Computed values

1. RuIn3 (P42/mnm), +3% uniaxial strain along [110]: HSE06@PBE (remark: doubtful: the step to a band edge, which was taken from another method's bands, may not hold here) theoretical VBM–CBM gap 0.40 eV
2. orthorhombic SrCl2 (No. 58): r²SCAN V/N 32.8 Å³ per atom [observed: SrCl2 (Fm-3m): volume = 28.23 Å³/atom (diffraction)]
3. monoclinic CdSnGe2O7 (No. 5): GGA-PBEsol enthalpy of formation -1.60 eV/atom
4. orthorhombic NaAgH2O2 (No. 28): GGA-PBEsol (remark: doubtful) harmonic mean of the directional hole effective masses 2.381 m0